tetragonal LaVO4 (I41/amd) by HSE06 -> average volume per atom 15 Å^3/atom; vs measured: LaVO4 (P21/c): volume 13.90 Å³/atom (293 K, diffraction)
Ca2PdNiZn (Imm2) by HSE06 -> average volume per atom 21 Å^3/atom
In2Ga2N3As (P3m1) by LDA -> average volume per atom 16 Å^3/atom
BaPdCdGa (R3m), +2% uniaxial strain along [0001] by vdW-DF3-opt2 -> average volume per atom 26 Å^3/atom
CaRh2GaSi (I4mm) by LAK -> average volume per atom 18 Å^3/atom
ordered Ba0.5Sr0.5F2 (P4/mmm), (1+1) SL by r2SCAN -> average volume per atom 18 Å^3/atom
RbTlIn2Cl4 (P2/m), +3.6% isotropic strain within the (010) plane by OFR2 -> average volume per atom 33 Å^3/atom
LuScS2F2 (Imma) by PBE0+SOC -> average volume per atom 15 Å^3/atom
BeCd3Te4 (Pmm2) by PET-MAD-S 1.6 (machine-learned potential) -> average volume per atom 32 Å^3/atom
η-AuSn4 (Ccce) by HISS -> average volume per atom 25 Å^3/atom; vs measured: AuSn4 (Aea2): volume 24.84 Å³/atom (diffraction)
ordered Si0.75Ge0.25O2 (P2) by PBEsol -> average volume per atom 8 Å^3/atom
SrMgO2 (I41/amd) by r2SCAN+D3(BJ) -> average volume per atom 13 Å^3/atom
Ag3BiSe4 (I-42m) by vdW-DF-cx -> average volume per atom 29 Å^3/atom
BaAu2Ga2 (I4/mmm), +0.75% uniaxial strain along [001] by PET-OMat-S (machine-learned potential) -> average volume per atom 24 Å^3/atom
Ir3Rh (Pm-3m) by PBEsol -> average volume per atom 14 Å^3/atom
GaAlAs2 (Cm) by LDA -> average volume per atom 22 Å^3/atom